First-principles data

VSn2PtSe8 in P3m1
functional: MS-PBEl
DOS within ~0.4 eV of EF: 0.327 states/eV per atom
spin polarization ratio near the Fermi energy: 60.52 %
highest spin moment of any atom: 1.787 μB

CdHgZn2Te4 in #8, (001)-plane biaxial strain: +1%, cell clamped out of plane
functional: DFT (PBEsol)
E(ε) − E(0): 1.400 meV atom⁻¹
mean in-plane stress σ∥ (positive = tensile): 0.979 GPa

RbInAsH in #186
functional: DFT-LDA
incompressibility: 34 GPa

Y3Ru2In in P4/mmm, +1% uniaxial strain along [100]
functional: DFT (PBEsol)
DOS within ~0.2 eV of EF: 0.534 states/eV per atom
E(ε) − E(0): 0.727 meV atom⁻¹
uniaxial normal stress (compression negative): 1.114 GPa

Mn6O in #162, -1.5% [11-20] uniaxial strain
functional: DFT (PBEsol)
volume: 9.8 Å³ per atom

ScAgNiGa in #186
functional: revTPSS
DOS within ~0.2 eV of EF: 0.547 states/eV per atom

Fe3Sn in P63/mmc
functional: HSE06 hybrid DFT
remark: doubtful
volume: 14.8 Å³ per atom
measured: volume = 13.98 Å³/atom (diffraction)

K2LaNb5O15 in P4/mbm, -3.6% biaxial strain in the (001) plane
functional: DFT (PBEsol)
effective mass of electrons: 0.69 m_0